Computed values

rock-salt ThN (Fm-3m) | optB88-vdW | heat of formation: -1.8 eV per atom [observed: formation enthalpy = -391.2 kJ/mol (298.15 K, National Bureau of Standards selected value)]
monoclinic CrS | SCAN | heat of formation: -0.8 eV per atom [observed: formation enthalpy = -155.65 kJ/mol, or -0.8066 eV/atom (monoclinic, 298 K)]
zero-dimensional perovskite Cs4PbBr6 | revPBE | heat of formation: -1.6 eV per atom
RuIn3 (P4_2/mnm) | B3LYP | heat of formation: -0.3 eV per atom
Ti2Ag (I4/mmm) | vdW-DF2 | heat of formation: 0.0 eV per atom [observed: formation enthalpy = -6.901 kJ/mol (powder, direct synthesis calorimetry)]
CaC2-type SrC2, on the r2SCAN structure | RPA | heat of formation: -0.2 eV per atom [observed: formation enthalpy = -84.5 kJ/mol (tetragonal, 298 K)]
cubic BAs | PBE0 | heat of formation: -0.1 eV per atom
orthorhombic BaCO3 (Pnma) | vdW-DF2 | heat of formation: -2.5 eV per atom [observed: formation enthalpy = -1216.3 kJ/mol (witherite, 298 K)]
Bi2Ga4O9 (Pbam) | HSE06+D3 | heat of formation: -1.8 eV per atom
alunite (KAl3(SO4)2(OH)6) | r2SCAN meta-GGA | heat of formation: -2.0 eV per atom [observed: formation enthalpy = -5169.8 kJ/mol (alunite, 298 K, synthetic, almost stoichiometric)]
NiPS3 (C2/m) | DFT (PBEsol) | heat of formation: -0.3 eV per atom
KAsSe2 (Cc) | HSEsol | heat of formation: -0.7 eV per atom
Tm2S3 (Ia-3) | B3LYP | heat of formation: -2.4 eV per atom
Th2S3 (Pnma) | HSE06+D3 | heat of formation: -2.3 eV per atom [observed: formation enthalpy = -258.6 kcal/mol (298 K, solution calorimetry)]
PbBrF (P4/nmm) | r2SCAN meta-GGA | heat of formation: -1.9 eV per atom
P-phase NaNbO3 (Pbcm) | DFT (PBEsol) | heat of formation: -2.6 eV per atom [observed: formation enthalpy = -2.7277 eV/atom (298 K)]
CaMn2O4 (Pbcm) | BEEF-vdW | heat of formation: -2.2 eV per atom
SrO2 (I4/mmm) | HSE06 hybrid DFT | heat of formation: -1.9 eV per atom [observed: formation enthalpy = -633.4 kJ/mol, or -2.188 eV/atom (298 K)]
beta-K3AlF6 | DFT (PBE) | heat of formation: -3.2 eV per atom [observed: K3AlF6 (I41/a): formation enthalpy = -3358.1 kJ/mol]
Ru2VGe (Fm-3m) | vdW-DF-cx | heat of formation: -0.4 eV per atom
cubic SiP2 | r²SCAN+D4 | heat of formation: -0.2 eV per atom
rock-salt SrS (Fm-3m) | optB86b-vdW | heat of formation: -2.3 eV per atom [observed: formation enthalpy = -108.1 kcal/mol (NaCl type)]
marcasite-type FeSe2 (Pnnm) | OFR2 | heat of formation: -0.4 eV per atom [observed: formation enthalpy = -108.7 kJ/mol (powder, 298.15 K, assessed thermochemical data)]
BaY2CuO5 (Pnma) | r²SCANh | heat of formation: -3.0 eV per atom [observed: formation enthalpy = -2656 kJ/mol (orthorhombic Pnma, 298 K, dissolution calorimetry)]
ε-FeSi (P2_13) | optB88-vdW | heat of formation: -0.4 eV per atom [observed: formation enthalpy = -80.3 kJ/mol (298 K)]
CdCl2-type CoCl2 | r²SCAN+rVV10 | heat of formation: -1.1 eV per atom [observed: formation enthalpy = -77.8 kcal/mol (298 K)]
beta-FeSe (P4/nmm) | B3LYP | heat of formation: -0.6 eV per atom [observed: formation enthalpy = -75.3 kJ/mol (298 K)]
CaV2O6 (C2/m) | vdW-DF3-opt2 | heat of formation: -2.8 eV per atom [observed: formation enthalpy = -2335.5 kJ/mol (298 K)]
lead hexaferrite (PbFe12O19) | HSE06+D3 (remark: D3 may have made this false) | heat of formation: -1.7 eV per atom
monoclinic ZnAs2 | revTPSS | heat of formation: -0.1 eV per atom [observed: formation enthalpy = -10 kcal/mol, or -0.145 eV/atom (298 K)]
VMoO5 (P4/n) | rVV10 | heat of formation: -2.3 eV per atom
InVO4 (Cmcm) | optB86b-vdW | heat of formation: -2.2 eV per atom